{"compound": "ordered SrGa1.5Al2.5", "space_group": "P2, monoclinic", "system": "-2.4% uniaxial strain parallel to [001]", "method": "PET-MAD-S 1.6 (machine-learned potential)", "mean atomic volume [Å3/atom]": 21.3}
{"compound": "Ga1 In2 N3", "space_group": "P3m1, trigonal", "method": "PET-MAD-S 1.6 (machine-learned potential)", "mean atomic volume [Å3/atom]": 14.2}
{"compound": "B1 HfC", "method": "GGA-PBE", "mean atomic volume [Å3/atom]": 12.6}
{"compound": "TiO2-II", "system": "-2% uniaxial strain parallel to [010]", "measured": "unstrained TiO2 (P42/mnm): volume = 10.39 Å³/atom (300 K, diffraction)", "method": "GFN1-xTB (tight binding)", "mean atomic volume [Å3/atom]": 9.1}
{"compound": "Hf1 Mo1 S2 Te2", "space_group": "P3m1, trigonal", "system": "(0001)-plane biaxial strain: -1.6%", "method": "rev-vdW-DF2", "mean atomic volume [Å3/atom]": 22.8}
{"compound": "In4P3N", "space_group": "P-43m", "system": "-0.8% biaxial strain in the (001) plane", "method": "MACE-MPA-0 (machine-learned potential)", "mean atomic volume [Å3/atom]": 23.3}
{"compound": "Zn2SeTe", "space_group": "Pmc21", "system": "Pm order with 67% unlike pairs", "method": "GGA-PBEsol", "mean atomic volume [Å3/atom]": 25.1}
{"compound": "CoCuSn2", "space_group": "P-3m1", "method": "GGA-PBEsol", "mean atomic volume [Å3/atom]": 17.2}
{"compound": "C1 O2", "space_group": "P6222, hexagonal", "measured": "C1 O2 (Pa-3): volume = 14.82 Å³/atom (150 K, diffraction)", "method": "MACE-MPA-0 (machine-learned potential)", "mean atomic volume [Å3/atom]": 8.6}
{"compound": "Co1 Ge1 Pt5 Si5", "space_group": "Pm, monoclinic", "method": "r²SCAN", "mean atomic volume [Å3/atom]": 14.1}
{"compound": "In2GaAs3", "space_group": "Imm2", "method": "SevenNet-0 (machine-learned potential)", "mean atomic volume [Å3/atom]": 27.6}
{"compound": "Eu1 Ru8 Zn3", "space_group": "I41/amd, tetragonal", "method": "PBE+U", "mean atomic volume [Å3/atom]": 15.8}
{"compound": "phenacite-type Ge3N4", "method": "GGA-PBE", "mean atomic volume [Å3/atom]": 12.7}
{"compound": "CuMgPI", "space_group": "Pmm2", "system": "at 1 GPa", "method": "PET-OMat-S (machine-learned potential)", "mean atomic volume [Å3/atom]": 25.6}
{"compound": "Ge1 Hf1 O4", "space_group": "I-4m2, tetragonal", "measured": "Ge1 Hf1 O4 (I41/a): volume = 10.34 Å³/atom (diffraction)", "method": "GGA-PBEsol", "mean atomic volume [Å3/atom]": 12.2}
{"compound": "TaNb3N4", "space_group": "C2/m", "method": "GGA-PBE", "mean atomic volume [Å3/atom]": 10.8}